Calculated properties

Crystal  Symmetry  Case  Functional  Result  experimental value
tetragonal MgRhZr2  P4mm  ε = +1.5% along [110], all other strain components zero  PET-OMAD-S (machine-learned potential)  E(ε) − E(0) 2.480 meV atom⁻¹; uniaxial stress σ (positive in tension) 2.540 GPa  -
tetragonal Ge2HfNb2Ti  I4mm  -  r2SCAN  near-Fermi-level density of states (DOS, window half-width ≈ 0.2 eV) 0.487 states/eV per atom  -
HfNb2V3N6  P312  -  PBEsol+SOC  near-Fermi-level density of states (DOS, window half-width ≈ 0.4 eV) 0.451 states/eV per atom; largest on-site spin moment 0.572 μ_B; maximum magnitude of the site-projected orbital moment 0.019 μ_B  -
tetragonal Ni2Si2Zr  I4/mmm  -  r2SCAN  volume per atom 13.6 A^3/atom  volume = 13.61 Å³/atom (diffraction)